Calculated properties

PtS (space group P42/m), -1.5% uniaxial strain along [110] by hybrid DFT (HSE06) => computed band gap 1.2 eV; vs lab value: unstrained PtS (P42/mmc): band gap = 0.64 eV (thermal gap)
scandium yttrium aluminum nitride ScYAl2N4 (space group P2/m, #10), on the lattice of ScInAl2N4 by hybrid DFT (HSE06) => computed band gap 1.6 eV
radium scandium bismuth oxide Ra2ScBiO6 (space group Fm-3m, #225) by r²SCANh+SOC => computed band gap 3.0 eV
cubic Laves phase TaCr2 by WC => computed band gap 0.0 eV
BaMg2Cu2 (space group I4/mmm), +1.5% uniaxial strain along [001], other dimensions held by hybrid DFT (HSE06) => computed band gap 0.0 eV
Ga5As4Sb (space group Imm2, #44) by hybrid DFT (HSE06) => computed band gap 0.9 eV
Al2PAs (space group I-42d) by PBE0 => computed band gap 2.8 eV
bismuth selenide Bi2Se5 (space group Fdd2, #43) by DFT (PBEsol) => computed band gap 0.4 eV
alumina (space group P63/mmc, #194), at 12 GPa by DFT (PBEsol) => computed band gap 4.7 eV; vs lab value: Al2O3 (phase not stated) at ambient pressure: band gap = 8.8 eV
La3AlS (space group Pm-3m), on the lattice of La3ScS by DFT (PBEsol) => computed band gap 0.0 eV
In-Ga compound InGa (space group Fd-3m, #227) by hybrid DFT (HSE06) => computed band gap 0.0 eV
tin germanide Sn3Ge5 (space group Cm, #8), +2% biaxial strain in the (001) plane by N12 => computed band gap 0.0 eV
In2GaAsBi2 (space group I-4m2, #119) by hybrid DFT (HSE06) => computed band gap 0.0 eV
BaGeAs2O8 (space group C2/m, #12), -0.5% biaxial strain in the (001) plane by vdW-DF3-opt2 => computed band gap 3.1 eV
Co2AsPO8 (space group P-1, #2) by HSE06+D3(BJ) => computed band gap 4.3 eV
In4AlP3Sb2 (space group Imm2, #44), at 8 GPa by r²SCAN+D3(BJ)+SOC => computed band gap 0.7 eV
Sr3V2O8 (space group R-3m) by mTASK => computed band gap 4.8 eV; vs lab value: band gap = 3.45 eV (powder, 295 K, UV-visible diffuse reflectance)
SrSn4Se3S2 (space group Immm, #71) by hybrid DFT (HSE06) => computed band gap 0.6 eV
barium calcium zinc silicide BaCaZn2Si2 (space group P-3m1, #164), on the lattice of BaCaZn2Ge2 by hybrid DFT (HSE06) => computed band gap 0.0 eV
lead mercury zinc telluride PbHg3ZnTe5 (space group R3m, #160) by hybrid DFT (HSE06) => computed band gap 0.8 eV
In4BP4Sb (space group R3m, #160), at 3 GPa by HSE12 => computed band gap 0.0 eV
Cd2Hg3S2Te3 (space group R3m, #160) by PBE0 => computed band gap 0.4 eV
NaYSeTe (space group I212121, #24), -1.6% biaxial strain in the (001) plane by HSEsol => computed band gap 3.2 eV
Nb4Ir4Ga2BiSb (space group I-4, #82) by HSEsol => computed band gap 1.0 eV